First-principles data

| formula | symmetry | functional | cell volume per atom [A^3/atom] | measured |
|---|---|---|---|---|
| HfRhGe | Pnma | r2SCAN meta-GGA | 16 | - |
| Cs$_4$CuO$_3$ | Immm | r2SCAN+rVV10 | 27 | - |
| Li3Lu3SnGe2 | P-62m | r2SCAN meta-GGA | 20 | - |
| LiOH | Pmc21 | r2SCAN+rVV10 | 8 | LiOH (P4/nmm): volume = 9.08 Å³/atom (diffraction) |
| MgAl$_2$Se$_4$ | Fd$\bar{3}$m | r2SCAN meta-GGA | 22 | - |
| K$_2$Ag$_2$SnSe$_4$ | P2/c | r2SCAN+rVV10 | 27 | volume = 27.74 Å³/atom (diffraction) |
| CoCl | F$\bar{4}$3m | r2SCAN+rVV10 | 19 | - |
| LuBi | P6$_3$/mmc | r2SCAN meta-GGA | 30 | - |
| Tl$_2$PbSnTe$_4$ | I$\bar{4}$2m | r2SCAN+rVV10 | 34 | - |
| Cs$_2$CuBeF$_6$ | P$\bar{1}$ | r2SCAN meta-GGA | 18 | - |
| Li$_4$Ag$_2$Ga | C2 | r2SCAN+rVV10 | 17 | - |
| HoSbTe | P4/nmm | DFT (PBE) | 28 | - |
| AlCrO$_2$ | P2/c | DFT (PBE) | 11 | - |
| ScRuZn | Cmcm | r2SCAN meta-GGA | 16 | - |
| Pa$_3$P$_4$ | I$\bar{4}$3d | r2SCAN meta-GGA | 20 | volume = 20.00 Å³/atom (diffraction) |
| Lu$_2$ReC$_2$ | Pnma | r2SCAN meta-GGA | 15 | - |